Computed values

crystal & symmetry & system & observed & functional & cell volume per atom [A^3/atom] \\
\hline
Mg1 Se8 Y4 Zn1 & F-43m & - & - & MACE-MPA-0+D3(BJ) (machine-learned potential) & 27.1 \\
N3 Nb1 Ta1 Ti1 & P3m1 & at 20 gigapascals & - & PET-OMAD-S (machine-learned potential) & 9.5 \\
In1 N1 & - & -1% isotropic strain within the (11-20) plane & unstrained In1 N1 (P63mc): volume = 15.39 Å³/atom (diffraction) & PW91 & 16.3 \\
Bi1 Sb1 Se1 Te2 & C2/m & - & - & LDA & 30.4 \\